Task: estimate the PBEsol result for L10 FePt [P4/mmm, #123] (under biaxial strain of +1.6% in the (001) plane) (remark: not the ground state).
Answer: net magnetization 0.00 Bohr magnetons per atom
As measured, unstrained FePt (P4/mmm) has a net moment of 1.7 μB/atom.

Q: What does PBEsol+DMFT give for LiMoOP [Pmma, #51]?
A: The largest lasting magnetic moment of any d shell in the paramagnetic regime is 0.629 Bohr magnetons, the instantaneous d-shell moment (maximum over sites) is 1.846 Bohr magnetons and the quasiparticle mass enhancement is 1.588.

Task: estimate the HSE06 result for Ba₃O₉W₂ [R3̄m, #166] (pressure: 1.5 GPa).
Answer: calculated bandgap 4.18 eV

Q: What does optB86b-vdW give for PdSc₂Si₂ [C2/m, #12] (ε_[001] = +2.4%, uniaxial)?
A: The calculated bandgap is 0.00 eV.

Task: estimate the r2SCAN result for L10 CoPt [P4/mmm, #123].
Answer: net magnetization 1.22 Bohr magnetons per atom
Measurements on CoPt (P4/mmm) find a net moment of 1.2 μB/atom.

Q: What does PBEsol give for Ag₂AlF₆Na [Fm3̄m, #225] (pressure: 6 GPa)?
A: The calculated bandgap is 2.02 eV.

Q: What does r2SCAN+D3(BJ) give for hafnium(IV) sulfide (HfS₂) [Fd3̄m, #227]?
A: The enthalpy of formation is -1.89 eV per atom.

Q: What does PBEsol give for Ir₂Si₂U [P4/nmm, #129] (remark: not the ground state)?
A: The calculated bandgap is 0.00 eV.
In the lab, it shows a band gap of 0 eV (CaBe2Ge2 type, a metal, no gap).

Q: What does SevenNet-0 (machine-learned potential) give for BaCoO₂ [Cmme, #67] (under biaxial strain of -1.5% in the (010) plane)?
A: The V/N is 15.4 A^3/atom.
Experimentally, unstrained BaCoO2 (P3121) has a volume of 16.62 Å³/atom (diffraction).

Task: estimate the PBEsol+D3(BJ) result for LaAu2Hg2 [I4/mmm] (remark: doubtful: it includes the strain energy of another functional's geometry).
Answer: enthalpy of formation -0.44 eV per atom

Task: estimate the PET-OMat-S (machine-learned potential) result for Cd₃Se₄Sn [I4̄2m, #121].
Answer: lowest Γ-point phonon frequency excluding acoustic modes (imaginary reported as negative) 34.41 1/cm

Q: What does HSE06 give for As₂BaGeSr [P2₁, #4]?
A: The calculated Eg (direct) is 1.276 eV.